Task: estimate the r2SCAN result for Co₂FePaO₆ in #146.
Answer: ΘCW -124 K

Task: estimate the r²SCAN+U+rVV10 result for Cu₄Ge₃SiO₁₂ in #25.
Answer: ΘCW -49 K

Task: estimate the r2SCAN result for Sr₄MnFe₃O₁₂ in #229.
Answer: ΘCW 524 K

Task: estimate the r2SCAN result for Mo2O3F in Cmcm.
Answer: ΘCW 396 K

Task: estimate the r2SCAN result for vanadium monotelluride in #129.
Answer: ΘCW -916 K
Experimentally, VTe (phase not stated) has a Curie-Weiss temperature of 0 K.

Task: estimate the r²SCAN+U result for EuZn2As2 in P-3m1.
Answer: ΘCW 17 K
Measurements on it find a Curie-Weiss temperature of 21.2 K (polycrystal, dc susceptibility).

Task: estimate the r2SCAN result for V₂Cr₂C₃ in #12.
Answer: ΘCW -301 K

Task: estimate the r2SCAN result for CrNiIr₂ in #139.
Answer: ΘCW 358 K

Q: What does r2SCAN give for Ti₆PtSn in #200?
A: The ΘCW is 2.7 K.

Task: estimate the r²SCAN+U result for EuInI₃ in #63.
Answer: ΘCW 0.97 K

Task: estimate the r2SCAN result for MgTi₃ in #187.
Answer: ΘCW -0.51 K

Task: estimate the r2SCAN result for Ta₂V₃Fe in #166.
Answer: ΘCW 50 K

Q: What does r2SCAN give for HfCoGa in P-62m?
A: The ΘCW is 176 K.

Q: What does r2SCAN give for V₁₂CrAl₃ in #47?
A: The ΘCW is -42 K.

Q: What does r²SCAN+U give for EuGaGe in #194?
A: The ΘCW is -2.8 K.

Task: estimate the r2SCAN result for chromium monogermanide in #198.
Answer: ΘCW -1030 K

Q: What does r2SCAN give for CaLaMg₂Co in #123?
A: The ΘCW is -69 K.

Task: estimate the r²SCAN+U result for EuAgAs in #194.
Answer: ΘCW -3.6 K
In experiments on it, the Curie-Weiss temperature is 8.7 K (roughly, along c, from the magnetic susceptibility, on a single crystal).

Task: estimate the r2SCAN result for barium rhodate in #194.
Answer: ΘCW 77 K

Task: estimate the r2SCAN result for ZrTiSi in P4/nmm.
Answer: ΘCW 213 K

Task: estimate the r2SCAN result for Sc₆RuCu in #139.
Answer: ΘCW 278 K

Q: What does r2SCAN give for CsTl2MnI8 in P2/m?
A: The ΘCW is 32 K.

Task: estimate the r2SCAN result for Cr4GaGeC2 in P-6m2.
Answer: ΘCW 349 K

Task: estimate the r2SCAN result for V₅Co in #65.
Answer: ΘCW 74 K and bandwidth of the spin-wave dispersion 384 meV

Task: estimate the r²SCAN+U result for europium thioaluminate in #66.
Answer: ΘCW -0.35 K

Q: What does r2SCAN give for ScMn₂Al₄ in #139 (remark: With all its spins parallel, the crystal lies 16 meV per spin above this order in r2SCAN, which is far less than in the model. So its spins don't follow the model, and none of these values can be relied on)?
A: The ΘCW is -488 K.

Task: estimate the r2SCAN result for Zr₄FePt in #124.
Answer: ΘCW 298 K

Q: What does r2SCAN give for Y₈Ag₂In in #12?
A: The ΘCW is 66 K.

Task: estimate the r2SCAN result for Ta₄Cr₃Fe in #47.
Answer: ΘCW 309 K

Q: What does r2SCAN give for Ti6SnSb in Pm-3?
A: The ΘCW is 243 K.

Task: estimate the r2SCAN result for LaYCo₂ in #38.
Answer: ΘCW 855 K

Q: What does r2SCAN give for Ti₃Nb₃Sn₂ in #155?
A: The ΘCW is 72 K.